Calculated properties

Calculations on the (0001) surface of Ni3GaTeSe (P63mc) with r²SCAN yield a surface energy of 0.1 J/m2.
With r²SCAN+U, we obtain for K2MnF6 (potassium hexafluoromanganate) (P6_3mc) (remark: the magnetic order is undecided) a net magnetic moment of 0.3 μB/atom.
Calculations on tetragonal uranium disilicide with r²SCAN yield a formation energy of -0.4 eV/atom. Experimentally, it has a formation enthalpy of -131 kJ/mol (direct-reaction calorimetry).
With r²SCAN, we obtain for PdPt9Sb2Se6 (P1) a volume of 19 Å³/atom.